Simulation summary

SnAu₄K₄Ge in C2, No. 5, cell parameters taken from K₄Au₄SnPb by HSE06 hybrid DFT → electronic DOS in a window of about ±0.2 eV centered on the Fermi energy 0.193 states/eV per atom
pre-perovskite TiPbO₃, uniaxially strained by -3.6% along [001], zero transverse strain by r2SCAN meta-GGA → average nearest-neighbor distance ⟨d_NN⟩ 1.909 Å, d_min(Pb–first shell) 2.248 Å, maximum distance from Pb to its first-shell neighbors 2.552 Å
Al₃Ni₂ in I4/mmm, No. 139, -2.4% uniaxial strain parallel to [100] by DFT (PBEsol) → electronic DOS in a window of about ±0.2 eV centered on the Fermi energy 0.263 states/eV per atom, energy difference ΔE with respect to the unstrained lattice 1.354 meV/atom, tension-positive uniaxial stress -1.421 GPa
Al₂InP₂Sb in Cm, No. 8 by AM05 (remark: doubtful) → average electron effective mass 0.35 mₑ
GeTiO3 in I4/m by DFT (PBEsol) → theoretical bandgap 1.5 eV
VInO₄ in Cmcm, No. 63, biaxially strained by +3% in the (001) plane by HSE06 hybrid DFT → unit-cell parameter a 5.891 Å, cell length b 8.839 Å, cell length c 6.512 Å, ρ 4.500 g/cm^3, average nearest-neighbor distance ⟨d_NN⟩ 1.780 Å, d_min(In–first shell) 2.170 Å [lab value: VInO4 (Cmcm): a = 5.765, b = 8.542, c = 6.592 Å (on the paper's own axes); unstrained VInO4 (phase not stated): density = 4.61 g/cm³ (crystalline phase)]
PtCo₂W in I4̄m2, No. 119, ferromagnetic order by r2SCAN meta-GGA → total magnetic moment per atom 0.6 μ_B/atom
RuZrSi in Pnma, No. 62, uniaxially strained by +2.4% along [001], zero transverse strain by DFT (PBEsol) → electronic DOS in a window of about ±0.4 eV centered on the Fermi energy 0.569 states/eV per atom, energy difference ΔE with respect to the unstrained lattice 7.435 meV/atom, tension-positive uniaxial stress 6.258 GPa
Zr₂TiHfO₂ in P1, No. 1, under 3 GPa by DFT (PBEsol) → cell volume per atom 14 Å³ per atom
RbGeCl₃ in Cmcm, No. 63 by WC → average electron effective mass 0.55 mₑ
NaCrHfTe4 in Cm by HSE06 hybrid DFT (remark: doubtful) → average electron effective mass 0.45 mₑ
AlGa₆N₂As₅ in Cm, No. 8, -1.2% uniaxial strain parallel to [010] by DFT (PBEsol) → energy difference ΔE with respect to the unstrained lattice 1.072 meV/atom, tension-positive uniaxial stress -1.460 GPa
CoPd₄RuSi₃ in Amm2, No. 38 by r2SCAN meta-GGA → electronic DOS in a window of about ±0.2 eV centered on the Fermi energy 0.677 states/eV per atom
GaIn₃P₃Sb in Cm, No. 8, -1.5% uniaxial strain parallel to [010] by HSE06 hybrid DFT → theoretical direct band gap 0.184 eV
Hf2Mn in I4/mmm by PBEsol+DMFT → highest long-lived on-site d-electron moment in the paramagnetic (PM) phase 0.555 μ_B, largest unscreened (instantaneous) d-shell local moment 1.877 μ_B, quasiparticle mass renormalisation 1.269
ScGe₃O₆H₃ in R3m, No. 160, under 3 GPa by BLYP → theoretical direct band gap 2.231 eV
austenitic GaNi₂Fe, all spins aligned parallel by LDA (VWN) → theoretical bandgap 0.0 eV
Sr2GeO4 in I4/mmm by r2SCAN meta-GGA → cell volume per atom 13 Å³ per atom
rock salt GaTe, -0.5% uniaxial strain parallel to [110] by DFT-LDA → electronic DOS in a window of about ±0.2 eV centered on the Fermi energy 0.379 states/eV per atom, average band velocity magnitude at E_F 11.99 10⁵ m/s, energy difference ΔE with respect to the unstrained lattice 0.101 meV/atom, tension-positive uniaxial stress -0.301 GPa
C₄H₇BrINS₂ in Cc, No. 9, -3% uniaxial strain parallel to [100] by r²SCAN+D3(BJ) (remark: doubtful) → average electron effective mass 6.24 mₑ
Al₆CuNiPt₂ in P3m1, No. 156 by HSE06 hybrid DFT → theoretical bandgap 0.0 eV
VAg₃SSe₃ in R3m, No. 160 by HSE06 hybrid DFT → unit-cell parameter a 8.635 Å, cell length c 11.04 Å, ρ 4.498 g/cm^3, average nearest-neighbor distance ⟨d_NN⟩ 2.372 Å
SnSrSb₂O₈ in C2/m, No. 12 by r2SCAN meta-GGA → cell volume per atom 15 Å³ per atom
Zr3Ti3Pb2 in P-6m2 by r2SCAN meta-GGA → cell volume per atom 21 Å³ per atom
CuPd₇ in I4/mmm, No. 139, cell parameters taken from Ag₇Cu by vdW-DF3-opt2 → theoretical bandgap 0.0 eV
W₂AlInO₈ in P3̄m1, No. 164 by MACE-MPA-0 (machine-learned potential) → minimum optical phonon frequency ω_min at the Γ point (imaginary modes negative) 30.54 cm^-1
C₁₀H₄Br₂N₄S₄ in P2₁/c, No. 14, under 1 GPa by HSE06+D3(BJ) → average electron effective mass 1.47 mₑ
BaSrPb2Se4 in P2/m by optB88-vdW → average electron effective mass 0.23 mₑ
stannite SnCdCu₂S₄ in I4̄2m, No. 121, uniaxially strained by +1% along [110], zero transverse strain by SCAN0 → theoretical bandgap 2.0 eV [lab value: unstrained SnCdCu2S4 (I-42m): band gap = 1.37 eV]
PbMg₂O₄ in C2/m, No. 12 by HSE06 hybrid DFT → photon energy at which the absorption coefficient reaches 10 μm⁻¹ 3.636 eV, R(589 nm) 11.72 %, real refractive index (589 nm) 2.041, Im(ñ) at 589 nm 0.000, real refractive index (193 nm) 1.868, Im(ñ) at 193 nm 0.561
Sn₄Ni₂Co in R3̄m, No. 166 by vdW-DF2 → theoretical bandgap 0.0 eV
Al₂Co₃Zr in P4/mmm, No. 123 by DFT (PBEsol) → ΔH_f -0.5 eV atom⁻¹